Calculated properties

compound  symmetry  case  functional  remark  result  experiment
HfZr$_3$O$_8$  Amm2  under biaxial strain of +1.5% in the (001) plane, other dimensions fixed  GGA-PBE  -  electron effective mass 0.83 m_e  -
TaPtS$_4$  P2/m  P = 0.5 GPa  r2SCAN+D3(BJ)  -  volume 19.6 Å³/atom  -
CuRhAl$_2$  P4/mmm  P = 12 GPa  PET-OMat-S (machine-learned potential)  -  volume 12.5 Å³/atom  -
tantala  Cmmm  biaxially strained by -3.6% in the (001) plane  DFT-LDA  -  energy relative to the unstrained cell 78.14 meV/atom; mean in-plane stress, positive in tension -28.53 GPa  -
rock-salt PbTe  Fm-3m  -  r2SCAN+rVV10  without LO-TO splitting  highest zone-center phonon 41 cm-1  highest zone-centre phonon 18 cm⁻¹ (rock salt, 5 K, optical spectroscopy)
ZrSSe  -  freestanding sheet  r²SCAN  -  electron affinity 5.17 eV  -
LiAg$_3$H$_4$F$_8$  R$\bar{3}$m  P = 1.5 GPa  GGA-PBEsol  -  electron effective mass 0.59 m_e  -
ruthenium diselenide  Pnnm  uniaxial strain ε = -1.6% along [010]  GW (G0W0 from PBE)  -  calculated smallest direct gap 1.186 eV  -